Calculated properties

SnCo2Mn (Fm-3m), substitutional As impurity at the Mn site (As_{Mn}), 1 in 8 | optPBE-vdW | N(E) within ~0.4 eV of E_F 0.434 states/eV per atom | spin polarisation of the electronic states near the Fermi level 34.63 % | total magnetization of the cell 38.11 μB | highest spin moment of any atom 3.240 μB
W4VNb5 (P4/mmm), (101) face, 9.4 Å film | HSE12 | calculated band gap E_g 0.00 eV
Sn2TiZrTe8 (Cm) | rev-vdW-DF2 | TiSnTe4–ZrSnTe4 mixing energy (Cmc21 endmembers as reference) 1.553 meV atom⁻¹
Pd2PtGe2 (Cmc21), (100) surface, 5.7 Å film | DFT-PBEsol | calculated band gap E_g 0.00 eV
GaInPAs (P2221) | DFT-HSE06 | θ_D^el 326.4 K
Sn5In4 (C2/m) | DFT-r2SCAN | formation energy per atom 0.12 eV/atom
Zn4CdS2Se3 (R3m) | r2SCAN+SOC (remark: doubtful: it includes the strain energy of another functional's geometry) | formation energy per atom -0.86 eV/atom
CsPbBr3 (cesium lead bromide) (Cmcm) | PET-OMat-S (machine-learned potential) | volume 40.7 A^3/atom; vs experimental value: CsPbBr3 (Pnma): volume = 39.83 Å³/atom (diffraction)
AlTi2O5 (Cmcm) | PBEsol+DMFT | largest persistent d-electron local moment in the paramagnet 0.222 μB | maximum equal-time d-shell moment 1.254 μB | mass enhancement m*/m 1.484
Sc2RuCo (P4/mmm) | HISS (remark: doubtful) | mean carrier speed at the Fermi energy 7.979 10⁵ m/s
WTa2 (I4/mmm), (001) face, 4.9 Å film | DFT-r2SCAN | surface energy per unit area 2.92 J m-2
Cu3AgSr2As4 (C222), substitutional Au impurity at the Cu site (Au_{Cu}) (4-fold site), 1 in 9 | DFT-r2SCAN | a-axis lattice constant 6.167 angstrom | unit-cell parameter b 6.205 angstrom | c lattice constant 10.29 angstrom | doped-site bond distance d_avg, averaged over the 4 nearest neighbours 2.753 angstrom | lattice volume change on a per-atom basis 1.164 %
CrEuO3, film with its surfaces parallel to the (001) planes, about 8 Å thick, with S for the outermost O | DFT-PBEsol | highest spin moment of any atom 6.375 μB
Mg8SiSn3 (Pm-3m), (111) surface, 11.5 Å film | OFR2 | IP 3.42 eV
SnPt7Sb2 (I4/mmm) | PET-OMat-S (machine-learned potential) | softest optical mode frequency at q = 0 (negative if unstable) 45.88 cm-1
Sc2MgGe2 (P4/mbm) | v2-sregTM | N(E) within ~0.4 eV of E_F 0.359 states/eV per atom
CrCa3N3 (Cmcm), neutral Ca monovacancy (V_{Ca}) (site 1 of 2), 28-atom cell | PBEsol+DMFT | largest persistent d-electron local moment in the paramagnet 0.952 μB | maximum equal-time d-shell moment 1.809 μB
CrSiTe3 (chromium silicon telluride) (R-3), substitutional B impurity at the Si site (B_{Si}), 1 in 6 | DFT-HSE06 (remark: doubtful: the moment doesn't fit the electron count, so bands are partly filled on this k-mesh) | calculated occupied-unoccupied gap 0.000 eV | total magnetization of the cell 17.5 μB | highest spin moment of any atom 3.443 μB
Zr2N2O (I4/mmm) | DFT-PBEsol | K_0 157 GPa
Ir3RuO8 (R-3) | DFT-r2SCAN (remark: doubtful: the average over energy may be far from the value at the Fermi level itself, and can even change the other way) | N(E) within ~0.4 eV of E_F 0.606 states/eV per atom
Cd3S2O (Cc) | MACE-MPA-0 (machine-learned potential) | formation energy per atom -0.79 eV/atom
GaRh3 (Pmmn), (100) face, 8.7 Å film | DFT-HSE06 (remark: doubtful: it includes the strain energy of another functional's geometry) | surface energy per unit area 1.73 J m-2
SnVHfS6 (Cm) | HSEsol | highest spin moment of any atom 1.093 μB
Co4Rh (I4/mmm), (110) face, 5.4 Å film | DFT-PBEsol | surface energy per unit area 2.82 J m-2
Zr4N3 (I4/mmm), neutral N interstitial, 35-atom cell, N-rich | MACE-MPA-0 (machine-learned potential) | E_form -3.06 eV
Ga2MnV3C2 (P3m1), substitutional Ni impurity at the Mn site (Ni_{Mn}), 1 in 4 | DFT-r2SCAN | N(E) within ~0.4 eV of E_F 0.427 states/eV per atom | spin polarisation of the electronic states near the Fermi level -12.04 % | total magnetization of the cell 7.743 μB | highest spin moment of any atom 2.621 μB
Ir3YB2 (P6/mmm) | BEEF-vdW | volume 13.6 A^3/atom; vs experimental value: Ir3YB2 (C2/m): volume = 13.18 Å³/atom (diffraction)
Ni2Ta2GeSi (Pmc21), substitutional Al impurity at the Si site (Al_{Si}), 1 in 4 | r2SCAN+SOC | N(E) within ~0.4 eV of E_F 0.564 states/eV per atom
Cr6Ta7, film with its surfaces parallel to the (10-11) planes, about 8 Å thick | MS1 | N(E) within ~0.2 eV of E_F 1.074 states/eV per atom
NaBi3O4Br2 (Amm2), (110) surface, 3.9 Å film | DFT-PBEsol | surface energy per unit area 0.45 J m-2
Hg5O4Br2 (Ibam), neutral Hg monovacancy (V_{Hg}) (site 2 of 3), 44-atom cell, from the pure elements | BLYP+D3(BJ) (remark: doubtful: it includes the strain energy of another functional's geometry) | E_form 4.69 eV
Nb7TaN8 (P-6m2) | optB88-vdW (remark: doubtful: it includes the strain energy of another functional's geometry) | NbN–TaN mixing energy (P63/mmc endmembers as reference) -2.030 meV atom⁻¹